Computed values

InO(OH) [#198]; r²SCAN; volume per atom: 9.5 A^3/atom; vs expt.: InO(OH) (Pmn21): volume = 9.80 Å³/atom (diffraction)